compound, symmetry, method, result, observed
yttrium manganese sulfide Y2MnS4, Cmc2_1, PBE, volumetric mass density 3.99 g/cm3; signed distance to the hull of all other phases (positive above) 69 meV per atom; cohesive energy E_c 5.14 eV/atom, density 3.94 g/cm³ (MnY2S4 type)
Cs5S2Cl, I4/mcm, HSE06, calculated band gap 3.15 eV, -
Tl2BiInO4, C2/c, r2SCAN, volumetric mass density 8.45 g/cm3; signed distance to the hull of all other phases (positive above) 26 meV per atom; cohesive energy E_c 3.74 eV/atom, -
TiIn, P4/mmm, r2SCAN, modulus of elasticity in shear 64 GPa; tensile modulus 160 GPa, -
RbAu3Se2, P-3m1, PBEsol, formation energy per atom -0.37 eV/atom, -
cesium nickel gold oxide Cs4NiAu2O2, I4/mmm, PBE, largest atom-resolved magnetic moment 1.18 Bohr magnetons; net magnetization 0.00 T; ferromagnetic stabilization energy relative to the lowest competing magnetic order -3 meV per magnetic atom, -
beryllium manganese fluoride BeMnF4, Cmcm, r2SCAN+U, calculated band gap 4.75 eV, -
MnPd5Au2, P4/mmm, r2SCAN, magnetization M 0.00 μB per atom, -
K3Te2Se, P-62m, r2SCAN+rVV10, bulk modulus 17 GPa, -
VLiSb2O7, P-1, r2SCAN+U, volumetric mass density 5.49 g/cm3, -
K2WF7, P21, r2SCAN+U, mean atomic volume 18.2 Å³ per atom, -
sulvanite-type NbCu3S4, -, G0W0 from r2SCAN, calculated difference between the direct and fundamental G0W0 band gaps without excitonic effects 0.39 eV, -
V3O6H, Cm, r2SCAN+U+rVV10, formation energy per atom -2.31 eV/atom, -
K-Pd-Pt-Zn compound KPdPtZn3, P-6m2, r2SCAN, modulus of elasticity in shear 33 GPa; tensile modulus 86 GPa, -
K-Au-Bi compound K3Au3Bi2, Cmce, HSE06, calculated band gap 1.29 eV, -
FeGeP2, I-42d, r2SCAN, calculated band gap 0.00 eV, -
copper molybdenum sulfide Cu2MoS4, I-42m, PBE, mean atomic volume 24.9 Å³ per atom, -
vanadium chromium boride VCrB4, R-3m, r2SCAN, volumetric mass density 5.21 g/cm3; signed distance to the hull of all other phases (positive above) 10 meV per atom; cohesive energy E_c 6.04 eV/atom; total DOS at the Fermi energy 0.39 per eV per atom, -
RbVF4, P4/mbm, HSE06, calculated band gap 3.49 eV, -
rubidium rhenium technetium arsenide Rb2Re3Tc3As6, P-6, "a learned potential, which relaxed it where DFT didn't", "MLIP-relaxed volume 23.02 Å³ per atom; formation energy (MLIP relaxation, no DFT) -0.226 eV/atom; ΔE_hull from MLFF-only structural relaxation 84 meV per atom", -
uranium copper germanide UCu2Ge2, I4/mmm, r2SCAN, volumetric mass density 9.91 g/cm3; signed distance to the hull of all other phases (positive above) -73 meV per atom; cohesive energy E_c 4.54 eV/atom; total DOS at the Fermi energy 0.36 per eV per atom, -
Ba2Fe2O5, R-3m, r2SCAN+U, volumetric mass density 5.16 g/cm3, -
yttrium indium telluride YInTe2, R-3m, r2SCAN, magnetization M 0.00 μB per atom, -
Ca2Fe3O8, C2, HSE06, HSE06 band gap 2.03 eV, -
samarium gold germanide SmAu2Ge2, P4/nmm, r2SCAN, mean atomic volume 20.3 Å³ per atom, -
CrSCl, Pmmn, HSE06, calculated smallest direct gap 1.88 eV, -
NiPr2SiO6, R-3, r2SCAN, formation energy per atom -2.99 eV/atom, -
BaWO4, I41/amd, r2SCAN, formation energy per atom -2.83 eV/atom, "BaWO4 (I41/a): formation enthalpy -1703 kJ/mol, or -2.942 eV/atom (298 K)"
silver sulfide Ag2S, Cmcm, HSEsol, mean atomic volume 20.4 Å³ per atom, Ag2S (P21/c): volume 17.97 Å³/atom (diffraction)
Ca-Pd-Sn compound Ca5PdSn2, Fmmm, r2SCAN, formation energy per atom -0.69 eV/atom, -
NaYO2, C2/c, DD-r2SCANH with spin-orbit coupling, excess of the smallest direct bandgap over the fundamental bandgap at the DD-r2SCANH level 0.00 eV, -
Ti-Tc-Ru compound Ti2TcRu, Fm-3m, r2SCAN, formation energy per atom -0.70 eV/atom, -